DFT results

- wurtzite AlP (P6₃mc), (10-10)-oriented surface, 10.1 Å slab: DFT (r2SCAN) E_vac − E_VBM 5.96 eV
- In₂AlP₂Sb (I4mm), (100)-oriented surface, 5.6 Å slab: DFT (PBE) γ_surf 0.43 J m⁻²
- Li₂BiNbO₆ (R-3), (11-20)-oriented surface, 10.3 Å slab: DFT-LDA γ_surf 1.25 J m⁻²
- rock-salt GaAs (Fm-3m): GFN1-xTB (tight binding) Voigt–Reuss–Hill shear modulus 25.48 GPa, E_VRH 68.14 GPa, stiffness matrix element C11 130.3 GPa, stiffness matrix element C12 39.42 GPa, stiffness matrix element C44 16.95 GPa [experimental value: GaAs (F-43m): shear modulus 46.6 GPa, Young's modulus 116 GPa]
- Li₆VBr₂Cl₆ (Fm-3m): DFT-LDA calculated band gap 1.21 eV
- Cr2MoSi (Ama2): MACE-MPA-0 (machine-learned potential) vt (polycrystal) 3.974 km s⁻¹, Debye temperature (elastic) 567.2 K
- Ni7Si4 (P-6m2): DFT (PBEsol) cell length a 3.824 angstrom, lattice parameter c 9.685 angstrom
- Sn₃SiGe₈ (P31m): DFT (r2SCAN) mass per unit volume 5.238 g cm⁻³, avg. NN distance rNN 2.509 angstrom, cell length a 7.176 angstrom, lattice parameter c 6.861 angstrom, mean bond length at the Ge site for 4-fold coordination 2.538 angstrom, mean bond length at the Si site for 4-fold coordination 2.506 angstrom
- TaS₂ (R-3m), neutral S vacancy (site 1 of 2), 24 atoms per supercell: PBE+D3(BJ) electronic density of states near the Fermi level (within about 0.4 eV) 0.445 states/eV per atom
- Sb4Se3Te3 (C2/m), (010) surface, 8.3 Å film: DFT-LDA calculated band gap 0.79 eV [experimental value: bulk Sb2Se1.5Te1.5 (alloy): optical gap 0.09 eV (optical properties)]
- BaSrMgTeO₆ (F-43m), neutral Mg vacancy, 40-atom supercell, elemental reference states: SevenNet-l3i5 (machine-learned potential) formation energy E_f 7.68 eV
- β-Si₃N₄, (0001)-oriented surface, 4.4 Å slab: HSE06@PBE CBM depth below vacuum 4.15 eV [experimental value: Si3N4 (amorphous): electron affinity 2 eV]
- CuGaTi₂O₆ (R3), Hg-for-Ga substitution, site fraction 1/4: DFT (PBE) substitution energy E_sub 3.78 eV
- ordered WGe₀.₅Si₁.₅ (P2/m), neutral Si on the Ge site, 24-atom supercell, elemental reference states: DFT (r2SCAN) formation energy E_f -0.70 eV
- GeSe₂, 2D form: DFT (r2SCAN) E_vac − E_VBM 5.21 eV
- TaVNb2O10 (P1): PBEsol+U (remark: doubtful: it includes the strain energy of another functional's geometry) mixing enthalpy with respect to Cm TaNbO₅ and Cm VNbO₅ 15.03 meV per atom
- Sc₅N₄P (I4/m), (001)-oriented surface, 4.8 Å slab: DFT (PBE) γ_surf 0.60 J m⁻²
- Ti₃Al₅ (Pmmm), neutral Ti on the Al site (site 1 of 4), 32 atoms per supercell: DFT (PBEsol) electronic density of states near the Fermi level (within about 0.4 eV) 0.664 states/eV per atom
- VWGe₂Si₂ (Cmmm), (010)-oriented surface, 8.0 Å slab: PET-OMat-S (machine-learned potential) γ_surf 1.57 J m⁻²
- AlCu (P4/mmm), neutral Cu vacancy, 32-atom cell, Cu-rich: revPBE (remark: doubtful: it includes the strain energy of another functional's geometry) formation energy E_f 0.09 eV
- β-Co, (111)-oriented surface, 12.0 Å slab: MEAM (force field) γ_surf 2.09 J m⁻² [experimental value: Co (Fm-3m): mean surface energy 2.282 J/m² (high temperature, near melting point)]
- BaFe2Al9 (P6/mmm): MS2 (remark: doubtful) electronic density of states near the Fermi level (within about 0.4 eV) 0.500 states/eV per atom
- TiCrC₂ (R-3m), (11-20)-oriented surface, 4.4 Å slab: DFT (PBE) (remark: doubtful) electronic density of states near the Fermi level (within about 0.2 eV) 0.567 states/eV per atom
- Pb₃Sn₂GeP₆ (P31m): PBE+D3(BJ) (remark: doubtful) mh* (harmonic average over directions) 0.451 m₀
- tetragonal BaFe₂As₂ (I4/mmm), (100)-oriented surface, 3.9 Å slab: DFT (PBEsol) (remark: doubtful) γ_surf 1.29 J m⁻²
- NaBi, (110) film, about 12 Å thick ({100} on the underlying cubic axes), with Ag for the outermost Na: RPBE calculated band gap 0.00 eV
- In₂GaSb₃ (P3m1): DFT (PBEsol) cell length a 4.504 angstrom, lattice parameter c 11.05 angstrom, mass per unit volume 5.685 g cm⁻³, avg. NN distance rNN 2.729 angstrom, separation of the closest pair of atoms 2.649 angstrom
- ordered Sn₀.₅Ge₀.₅ (F-43m), Bi-for-Sn substitution, site fraction 1/16: DFT (PBE) cell length a 6.237 angstrom, ⟨d⟩ from the doped site to its 4 NNs 2.810 angstrom, relative variation of the volume per atom 1.534 %
- monoclinic GaAlO3 (C2/m), (100) surface, 5.9 Å film: DFT (PBEsol) γ_surf 0.52 J m⁻²
- delafossite CuInO₂ (R-3m): PET-MAD-S 1.6+D3(BJ) (machine-learned potential) volume per atom 13.5 Å³/atom [experimental value: volume 13.60 Å³/atom (diffraction)]
- ScGaAl₂O₆ (R3), neutral Al on the Ga site, 40-atom supercell, elemental reference states: DFT (PBEsol) formation energy E_f -2.85 eV
- β-LiAsSe₂, (010)-oriented surface, 5.4 Å slab: HSE06+D3(BJ) calculated band gap 1.70 eV [experimental value: bulk LiAsSe2 (Cc): optical gap 1.06 eV (at an unstated temperature)]